Simulation summary

Task: estimate the SCAN result for In7P5As2 (space group C2) (C2 order with 52% unlike pairs) (remark: doubtful: it includes the strain energy of another functional's geometry).
Answer: energy difference ΔE with respect to the C2 arrangement having 48% dissimilar-atom pairs -1.270 meV/atom

Q: What does PBEsol give for Ba₃ZrTi₂O₉ (space group P4mm, no. 99)?
A: The theoretical band-gap energy is 1.8 eV.

Task: estimate the PET-OMAD-S (machine-learned potential) result for Ta₂O₅ (space group Cmmm, no. 65) ([100] axis strained uniaxially by +3%).
Answer: strain energy 9.017 meV/atom and σ (uniaxial, tension positive) 7.174 GPa

Q: What does PET-OMat-S (machine-learned potential) give for La₂ScInO₆ (space group P4/mmm, no. 123)?
A: The cell volume per atom is 14 Å³ per atom.

In the lab, AuAl2 (Fm-3m) shows a volume of 18.00 Å³/atom (diffraction).
Task: estimate the PET-OMat-S (machine-learned potential) result for purple plague (AuAl2) (space group Fm-3m).
Answer: cell volume per atom 18 Å³ per atom

Q: What does GFN1-xTB (tight binding) give for ReMo₃S₈ (space group P6̄m2, no. 187) (remark: doubtful: it relaxed to a cell whose proportions differ from the given one's by over 8%)?
A: The cell volume per atom is 18 Å³ per atom.

Task: estimate the PBE result for ordered GeS₀.₅Se₀.₅ (space group Pmn2₁, no. 31) (remark: doubtful: it includes the strain energy of another functional's geometry).
Answer: formation energy per atom -0.2 eV atom⁻¹

Task: estimate the PET-OMat-S (machine-learned potential) result for AuAgSn₂ (space group P3̄m1, no. 164).
Answer: modulus of rigidity (Hill average) 13.96 GPa, Hill-averaged Young's modulus 39.00 GPa, elastic modulus C11 73.49 GPa, elastic modulus C12 61.17 GPa, elastic modulus C13 44.83 GPa and elastic modulus C33 128.9 GPa